formula  space group  case  functional  remark  highest Γ-point phonon frequency [cm-1]  measured
TaPt2  Immm  +3.6% shear strain between [100] and [010]  r2SCAN meta-GGA  without LO-TO splitting  172  -
AlIn3P3Sb  R3m, rhombohedral  -  r2SCAN meta-GGA  without LO-TO splitting  373  -
Ni3Zn3Si  R-3m  -  PET-OMat-S (machine-learned potential)  without LO-TO splitting  307  -
ZrNbGeS6  P3m1  -  rVV10  without LO-TO splitting  363  -
Zn2SnMgO4  Pmm2, orthorhombic  -  vdW-DF2  without LO-TO splitting  544  -
Cd2Zn2CaBa  P-3m1, trigonal  -  r2SCAN meta-GGA  without LO-TO splitting  179  -
Mg2Be2OTe3  P-4m2, tetragonal  -  HSE06 hybrid DFT  without LO-TO splitting  552  -
InAgAt4  I-4, tetragonal  +0.8% biaxial strain parallel to (001)  r2SCAN meta-GGA  without LO-TO splitting  153  -
AlNaSe2O8  C2/m, monoclinic  -  SevenNet-0 (machine-learned potential)  without LO-TO splitting  929  -
Mg2GeSiP4  I-4, tetragonal  -  DFT (PBEsol)  without LO-TO splitting  469  -
InScTe3  P2_1/m, monoclinic  -  DFT (PBEsol)  without LO-TO splitting  246  -
Zn4Si3GeN8  P1, triclinic  under 1.5 GPa pressure  r2SCAN meta-GGA  without LO-TO splitting  926  -
wurtzite InP  P6_3mc, hexagonal  -  HSE06 hybrid DFT  without LO-TO splitting  336  InP (zinc blende (B3), F-43m): highest zone-centre phonon 306.9 cm⁻¹ (confocal micro-Raman)
TaAg3S3Se  R3m, rhombohedral  -  DFT (PBEsol)  without LO-TO splitting  390  -
WYO4  Cmmm, orthorhombic  -3% biaxial strain parallel to (001)  PET-OMAD-S (machine-learned potential)  without LO-TO splitting  826  -
SnZr6Zn  P-6m2, hexagonal  -  PET-OMAD-S (machine-learned potential)  without LO-TO splitting  210  -
KNaTeBr6  P312  +0.5% uniaxial strain along [11-20]  DFT (PBEsol)  without LO-TO splitting  198  -
Mo3Ti3Ge2Si  P-62m, hexagonal  -1% [0001] uniaxial strain  r2SCAN meta-GGA  without LO-TO splitting  452  -
AlCd2AuSe4  I-42m, tetragonal  -  N12  without LO-TO splitting  339  -
Sn5SSe2Te2  R3m  on the lattice of Pb5SSe2Te2  MACE-MPA-0 (machine-learned potential)  without LO-TO splitting  188  -
Zn3Hg2S3Se2  R3m, rhombohedral  -  r2SCAN meta-GGA  without LO-TO splitting  322  -
PdGeTe4  P2/m, monoclinic  -  r2SCAN+rVV10  without LO-TO splitting  190  -
TiMnRhSi  F-43m  -  HSE06 hybrid DFT  without LO-TO splitting  317  -
PtN2O2  R-3m  +1.5% biaxial strain in the (0001) plane  rev-vdW-DF2  without LO-TO splitting  2429  -